DFT results

| crystal | symmetry | case | observed | functional | result |
|---|---|---|---|---|---|
| Bi3ScS6 | R-3 | - | - | DFT-HSE06 | theoretical band gap 2.33 eV |
| M'-gadolinium tantalate(010) surface | - | against: SiC | - | band alignment (HSE06, as a correction to r2SCAN) | barrier for electrons from cubic SiC by HSE06 1.46 eV; barrier for holes from cubic SiC by HSE06 1.97 eV; limiting barrier from cubic SiC by HSE06 at the most stable face 1.46 eV |
| V7S13 | P-1 | - | - | r2SCAN+rVV10 | formation energy -1.08 eV per atom |
| Ag8Ru8O27(010) surface | P1 | - | - | DFT-r2SCAN | surface energy 0.69 J/m² |
| NaBiW2O8 | I-4 | - | - | DFT-r2SCAN | formation energy -2.16 eV per atom |
| cubic Y2O3 | Ia-3 | - | formation enthalpy = -440 kcal/mol, or -3.82 eV/atom (298 K) | DFT-HSE06 | formation energy -3.72 eV per atom |
| TlBi4S7 | P-3m1 | - | - | r2SCAN+rVV10 | formation energy -0.38 eV per atom |
| alpha-zinc pyrovanadate | - | - | - | DFT-r2SCAN | formation energy -2.24 eV per atom |
| Ba4ZrS6 | R-3c | - | - | DFT-r2SCAN | magnetic moment 0.00 μB per atom |
| CeNb2C3 | P-3m1 | - | - | DFT-PBEsol | density 8.02 g/cm³; energy above competing phases 32 meV/atom; states at Fermi level 0.49 per eV per atom |
| Zn3Al2Sn3N8 | Pc | - | - | r2SCAN+rVV10 | volume 12.5 Å³ per atom |
| NaTi4Ta14Re16Bi4 | P4/mmm | - | - | DFT-r2SCAN | formation energy -0.45 eV per atom |
| LaBiMg6O9 | P-1 | - | - | DFT-r2SCAN | shear modulus 61 GPa; Young's modulus 149 GPa |
| TaTeSe | P-3m1 | - | - | DFT-PBEsol | magnetic moment 0.00 μB per atom |
| PtSbAs(110) surface | P2_13 | - | - | r2SCAN+rVV10 | surface energy 1.52 J/m² |
| Pb3CdRu4O14 | Pmna | neutral O-site vacancy | - | DFT-r2SCAN | change of the net moment by a vacancy -1.09 μB |
| La2Ag2Sn3 | Cmcm | - | - | DFT-r2SCAN | bulk modulus 69 GPa |
| CuZnAl | F-43m | - | - | DFT-r2SCAN | bulk modulus 98 GPa |
| BaMn2P2 | I4/mmm | - | ordered moment = 4.2 μB (ThCr2Si2-type tetragonal, powder, for Mn, neutron diffraction) | DFT-r2SCAN | largest atomic moment 3.71 μB; magnetisation 0.00 T |
| CaHg3Cd3O6(OH)Cl(001) surface | C2/m | - | - | r2SCAN+rVV10 | semilocal ionisation energy 8.50 eV; semilocal electron affinity 7.58 eV |
| Sr2OF2 | P-3m1 | - | - | DFT-r2SCAN | formation energy -3.68 eV per atom |
| Ti5O4(110) surface | I4/m | - | - | DFT-r2SCAN | surface energy 1.46 J/m² |
| Lu6Nb3C8 | P-31m | - | - | DFT-r2SCAN | formation energy -0.59 eV per atom |
| Pt3Te5Se | P31m | - | - | r2SCAN+rVV10 | formation energy -0.42 eV per atom |